DFT results

Na2CuO2 (Immm, No. 71) by PET-OMat-S (machine-learned potential) -> V/N 13.5 Å³/atom
pyrochlore yttrium zirconate by PBEsol -> computed maximum gap around the Fermi energy 2.758 eV, computed HOMO-LUMO gap 2.758 eV
RhCu(11-20) (P-6m2, No. 187), film thickness 8.0 Å by LDA -> work function φ 4.84 eV
Si2CGe(100) (Pmn21, No. 31), film thickness 6.9 Å by PET-OMat-S (machine-learned potential) -> surface energy σ 1.10 J/m2
monoclinic indium(II) selenide, two-dimensional structure, thickness 1 layer by LDA -> E_vac − E_CBM 3.91 eV [observed: InSe (layered, R3m): electron affinity = 4.45 eV (few layers)]
CdZnS2 (P3m1, No. 156) by SevenNet-0+D3(BJ) (machine-learned potential) -> V/N 22.2 Å³/atom
Zn3PbSi2Cl18, two-dimensional structure by HSE06@PBE -> IP 8.63 eV
Si5C7 (P1, No. 1) by r2SCAN -> enthalpy of formation 0.74 eV per atom
Cs2MnF6 (caesium hexafluoromanganate(IV)) (Fm-3m, No. 225), V_F×, 36-atom host supercell by PBEsol -> average nearest-neighbor outward relaxation at the defect site -0.026 Å, largest displacement of a host atom 0.232 Å
Hf2Ti3CN4 (R-3m, No. 166) by SCAN -> D(E) averaged from about 0.4 eV below to about 0.4 eV above EF 0.357 states/eV per atom
TiNbO4(010) (Pnc2, No. 30), film thickness 7.0 Å by PBEsol -> work function φ 4.60 eV
BeHgZnTe3(010) (Cm, No. 8), film thickness 8.5 Å by PBE+D3(BJ) -> E_vac − E_CBM 3.47 eV
laitakarite (Bi4Se3), Se_Bi× (next to 6 Se), 28-atom host supercell by PBE+D3(BJ) -> average nearest-neighbor outward relaxation at the defect site -0.010 Å, largest displacement of a host atom 0.369 Å
InGaNSb (P3m1, No. 156) by PBEsol -> D(E) averaged from about 0.4 eV below to about 0.4 eV above EF 0.217 states/eV per atom
matlockite-type PbFBr, S_Br, site fraction 1/8 by vdW-DF (remark: doubtful: it includes the strain energy of another functional's geometry) -> substitutional energy 2.40 eV
In2Sn2O6IBr (Fmmm) by HSE06 (remark: doubtful: the step to a band edge, which was taken from another method's bands, may not hold here) -> computed energy gap 0.21 eV